Calculated properties

[r2SCAN] Si5CGe4 [R3m], +2% uniaxial strain along [1-100]: mean atomic volume = 19.4 Å³ per atom
[PET-OMAD-S (machine-learned potential)] triclinic Ba₃B₆Ge₂O₁₆ [P-1]: mean atomic volume = 11.8 Å³ per atom [measured: volume 11.74 Å³/atom (293 K, diffraction)]
[PBEsol] Ba2TiNbO6 [Fm-3m]: mean atomic volume = 13.1 Å³ per atom
[r2SCAN] orthorhombic CaMgMn₂Bi₄ [Pmm2]: mean atomic volume = 27.4 Å³ per atom
[MS2] rocksalt indium(III) nitride, biaxially strained by -2.25% in the (001) plane: mean atomic volume = 12.2 Å³ per atom [measured: unstrained InN (P63mc): volume 15.39 Å³/atom (diffraction)]
[CHGNet 0.3.0 (machine-learned potential)] monoclinic ordered Si₂.₅Ge₀.₅N₄ [Cc]: mean atomic volume = 11.0 Å³ per atom
[PET-OMat-S (machine-learned potential)] tetragonal SrMnO₃ (strontium manganite) [I4/mcm]: mean atomic volume = 11.7 Å³ per atom [measured: SrMnO3 (P63/mmc): volume 11.64 Å³/atom (diffraction)]
[PBE] tetragonal In₂CO [P4/mmm]: mean atomic volume = 13.7 Å³ per atom